DFT results

Compound & Symmetry & Case & lab value & Method & Result \\
\hline
MgZn$_2$S$_3$ & P$\bar{4}$m2, No. 115 & - & - & DFT (PBEsol) & minimum optical phonon frequency ω$_{min}$ at the Γ point (imaginary modes negative) 55.47 cm-1; mean phonon thermal conductivity κ$_{ph}$ at a temperature of 300 K 15.04 W/m·K; lattice thermal conductivity perpendicular to the c axis at 300 K 17.44 W/m·K; κ$_{ph}$ ∥ c at 300 K 10.24 W/m·K; mean κ$_{lat}$ of the monoisotopic crystal at T = 300 K 15.84 W/m·K \\
Y$_3$AlN$_4$ & R3m, No. 160 & - & - & r2SCAN meta-GGA & minimum optical phonon frequency ω$_{min}$ at the Γ point (imaginary modes negative) 50.07 cm-1 \\
CaPbHf$_2$O$_6$ & Imm2, No. 44 & +3% biaxial strain in the (100) plane, other dimensions held & - & B1WC & calculated minimum direct band gap 4.529 eV \\
Al$_3$Au$_4$Sn & Im$\bar{3}$m, No. 229 & - & - & DFT (PBEsol) & minimum optical phonon frequency ω$_{min}$ at the Γ point (imaginary modes negative) -52.21 cm-1 \\
YTlPbI$_6$ & P312, No. 149 & - & - & MS-PBEl & cell volume per atom 50.0 Å³/atom \\
RuIr$_3$ & Pmmm, No. 47 & - & - & r2SCAN meta-GGA & E$_f$ -0.03 eV atom⁻¹ \\
Sr3Ca3PbS8 & R-3m & - & - & DFT (PBEsol) & single-crystal elastic constant C33 83.32 GPa; single-crystal elastic constant C44 35.71 GPa; Poisson's ratio from the Hill-averaged bulk and shear moduli 0.246; longitudinal wave speed c$_L$ in a polycrystal 4.913 km/s; transverse acoustic velocity v$_T$ in polycrystalline form 2.852 km/s; Debye temperature from elastic constants 318.9 K \\
CsRb$_2$AsF$_6$ & R3, No. 146 & - & - & SevenNet-0 (machine-learned potential) & E$_f$ -2.52 eV atom⁻¹ \\
BaCaCu$_4$Si$_4$N$_2$ & Cmmm, No. 65 & - & - & HSE12 & cell volume per atom 15.8 Å³/atom \\
ScHfMo$_4$ & F$\bar{4}$3m, No. 216 & at 5 GPa & - & r²SCAN+SOC & DOS within ~0.2 eV of E$_F$ 0.695 states/eV per atom \\
EuAgSn3 & I4mm & - & - & HISS & DOS within ~0.2 eV of E$_F$ 0.242 states/eV per atom; DOS spin polarization near E$_F$ 6.11 %; maximum local spin moment 7.042 μB \\
GaN & P42/mnm & at 12 GPa & GaN (P63mc) at ambient pressure: volume = 11.52 Å³/atom (diffraction) & r2SCAN meta-GGA & cell volume per atom 11.3 Å³/atom \\
HfTiSi & P4/nmm, No. 129 & - & - & r2SCAN meta-GGA & ρλ figure of merit for c-axis transport 21.55 10⁻¹⁶ Ω m²; energy difference ΔE with respect to the P$\bar{6}$2m phase 28.48 meV atom⁻¹ \\
MoPd3 & R-3m & - & - & DFT (PBEsol) & minimum optical phonon frequency ω$_{min}$ at the Γ point (imaginary modes negative) 74.48 cm-1 \\
rutile tin(IV) oxide & P4$_2$/mnm, No. 136 & -0.75% biaxial strain in the (100) plane & - & PBEsol+D3(BJ)-ATM+SOC & elastic strain energy 1.080 meV atom⁻¹; average of the two in-plane principal stresses (tension taken as positive) -1.906 GPa \\
In$_3$Ga$_2$P$_2$As$_3$ & R3m, No. 160 & - & - & HSE06 hybrid DFT & E$_f$ -0.36 eV atom⁻¹ \\